NbSiC2 in P3m1, trigonal
functional: PET-OMat-S (machine-learned potential)
remark: without LO-TO splitting
maximum zone-center phonon frequency (no LO-TO splitting): 702 cm⁻¹

NbSSe in P6_3mc, hexagonal, pressurized to 1 GPa
functional: rev-vdW-DF2
electronic DOS in a window of about ±0.2 eV centered on the Fermi energy: 0.954 states/eV per atom

C15 NbCr2, (001) plane strained biaxially by +1.2%
functional: GGA-PBEsol
density: 8.009 g cm⁻³
avg. NN distance r_NN: 2.555 Å
shortest Nb nearest-neighbour distance: 2.817 Å
d_max from Nb to its first coordination shell: 2.982 Å
perpendicular strain ε_⊥ along the (001) normal: -1.575 %
measured: unstrained NbCr2 (C15, Fd-3m): density 7.7 g/cm³ (298 K)

inverse perovskite La3InN, (001) plane strained biaxially by +2.4%
functional: MS2
electronic DOS in a window of about ±0.2 eV centered on the Fermi energy: 0.490 states/eV per atom

magnesium oxide (MgO) in P4_2/mnm, tetragonal
functional: GGA-PBEsol
compression modulus: 114 GPa
measured: MgO (B1 halite (rocksalt), Fm-3m): bulk modulus 159.6 GPa (single crystal, single-crystal synchrotron XRD in diamond-anvil cell)

Cu2GeHfO4 in P-3m1
functional: GGA-PBE
E_f: -1.38 eV per atom

ordered Ge0.3Si0.7 in Imm2, orthorhombic, (001) plane strained biaxially by +1.6%
functional: Tersoff (force field)
E_strained − E_unstrained: 4.757 meV/atom
⟨σ_∥⟩ (tension positive): 2.264 GPa

ordered In0.5Ga0.5P0.5Sb0.5 in P3m1, trigonal
functional: GGA-PBEsol
remark: doubtful
mean carrier speed at the Fermi energy: 3.644 10⁵ m/s

Hf2CoNi2Si4 in Imm2, orthorhombic, pressurized to 12 GPa
functional: r²SCAN
theoretical energy gap: 0.00 eV

Ru3IrO8 in P2/m, monoclinic
functional: MACE-MPA-0 (machine-learned potential)
V/N: 11.0 Å^3/atom

Al3Sb2As in I-4m2, tetragonal
functional: LDA
hole conductivity effective mass (directional harmonic mean): 0.188 mₑ

Ba2LuAg3O6 in P4/mmm, tetragonal
functional: SevenNet-l3i5 (machine-learned potential)
V/N: 17.4 Å^3/atom

GeSi2 in Imm2, orthorhombic, (001) plane strained biaxially by +1.6%
functional: LDA
wavenumber of the lowest-lying optical phonon at the Brillouin zone centre (negative if imaginary): 106.0 cm⁻¹

ZrCoBi in F-43m, cubic
functional: GW (G₀W₀@PBE)
theoretical energy gap: 1.19 eV

GeSi2O6 in C2, +2.4% uniaxial strain along [001], other dimensions held
functional: LDA
effective mass of electrons: 0.60 mₑ

HfSSe in P3m1, trigonal, +2% axial strain in the [11-20] direction
functional: LDA
E_strained − E_unstrained: 3.542 meV/atom
uniaxial tensile stress (negative in compression): 2.542 GPa